CaFe2O4 (P21/m)
functional: r2SCAN+U+rVV10
formation energy: -2.15 eV per atom
lab value: CaFe2O4 (Pnma): formation enthalpy -1480 kJ/mol (298 K, thermochemical tables)

GaTaO4 (gallium tantalate) (Pnc2)
functional: r2SCANh
formation energy: -2.68 eV per atom

TlAuF4 (I4/mcm)
functional: r2SCAN+rVV10
formation energy: -1.55 eV per atom

Rb2P3 (Fmmm)
functional: PBE
formation energy: -0.46 eV per atom

NaBF4 (sodium fluoroborate) (I-4)
functional: PBE
formation energy: -2.92 eV per atom
lab value: NaBF4 (Cmcm): formation enthalpy -1844.7 kJ/mol, or -3.1865 eV/atom (298 K)

Cs2MgSn (Cmcm)
functional: r2SCAN
formation energy: -0.25 eV per atom

RbNaS (P4/nmm)
functional: r2SCAN
formation energy: -1.27 eV per atom

Sr2VO3Cl (P4/nmm)
functional: r2SCAN
formation energy: -2.92 eV per atom

Li6AsTeI (Cmcm)
functional: r2SCAN+rVV10
formation energy: -1.03 eV per atom

LiV2O2F (I4/mmm)
functional: r2SCAN+rVV10
formation energy: -2.48 eV per atom

LaTiO2N (lanthanum titanium oxynitride) (Pnma)
functional: PBE
formation energy: -2.65 eV per atom

Li3AlF6 (trilithium hexafluoroaluminate) (R3)
functional: PBE0
formation energy: -3.37 eV per atom
lab value: Li3AlF6 (B): formation enthalpy -808.7 kcal/mol (298 K)